Calculated properties

compound  symmetry  expt.  method  remark  calculated energy band gap [eV]
RbReCl6  C2/c  -  HSE06 hybrid DFT  -  0.76
AgHg₅O₆  P1̄, No. 2  -  HSE06 hybrid DFT  -  1.38
Pd₁₂CuB₄  Im3̄, No. 204  -  r2SCAN meta-GGA  -  0.00
C17H17BrO3  P-1  -  HSE06 hybrid DFT  -  4.58
V3Mn5  Cmmm  -  r2SCAN meta-GGA  -  0.00
Sr₂ErReO₆  Fm3̄m, No. 225  -  HSE06 hybrid DFT  4f levels left out  0.16
tellurium trioxide (TeO₃)  Pna2₁, No. 33  TeO3 (VF3-type rhombohedral (phase I, beta-TeO3), R-3c): band gap = 3.25 eV (powder)  HSE06 hybrid DFT  -  2.69
BiCrO₄  P2/c, No. 13  -  HSE06 hybrid DFT  -  0.79
Ni₃PdTe₈  C2/m, No. 12  -  HSE06 hybrid DFT  -  0.00
BaSrZn₂F₈  I4̄, No. 82  -  HSE06 hybrid DFT  -  7.43
Cs₂LiVO₄  Cmc2₁, No. 36  band gap = 3.7 eV (orthorhombic Cmc21, powder, UV-vis-NIR diffuse reflectance)  HSE06 hybrid DFT  -  5.63
KCaPmBr6  P-31c  -  r²SCAN+rVV10  4f levels left out  4.74
Sr2Ca2Bi2Cu3O10  I4/mmm  -  HSE06 hybrid DFT  -  0.00
Ca₂Cr(PO₄)₂·2H₂O  P1̄, No. 2  -  HSE06 hybrid DFT  -  4.37
Tl₅InO₄  C2/m, No. 12  -  HSE06 hybrid DFT  -  0.68
V₂I₃Br₃  Pm, No. 6  -  HSE06 hybrid DFT  -  1.85
CaLuF₅  C2/c, No. 15  -  r2SCAN meta-GGA  -  7.49
Ag₃TaTe₂Se₂  Cmm2, No. 35  -  HSE06 hybrid DFT  -  1.97
InCrF6  R-3  -  HSE06 hybrid DFT  -  5.18
AgScV₂O₇  C2, No. 5  -  HSE06 hybrid DFT  -  3.31
CsLiHfF₆  P3̄1c, No. 163  -  r2SCAN meta-GGA  -  7.92
AgHg(CO₃)₂  C2/c, No. 15  -  HSE06 hybrid DFT  -  1.32
ZnBeI₄  I222, No. 23  -  HSE06 hybrid DFT  -  4.08
V2Se3S  Pm  -  HSE06 hybrid DFT  -  0.00
EuAgAs  P6₃/mmc, No. 194  -  HSE06 hybrid DFT  -  0.00
SrTi₄O₈  C2/m, No. 12  -  HSE06 hybrid DFT  -  1.34
NaVOF4·H2O  Pna21  -  HSE06 hybrid DFT  -  5.16
Cs₂Rb₃CuSb₂  R3̄m, No. 166  -  r²SCAN+rVV10  -  1.37
C6H4AgNO2  P21/c  -  HSE06 hybrid DFT  -  3.40
Ba₂IrO₄  P2₁/c, No. 14  Ba2IrO4 (I4/mmm): band gap = 0.11 eV (film, 295 K, optical absorption edge)  HSE06 hybrid DFT  -  2.31
SiAsSe₃  R3̄, No. 148  -  HSE06 hybrid DFT  -  1.77
Cs2Sc2USe6  C2/m  -  HSE06 hybrid DFT  -  2.59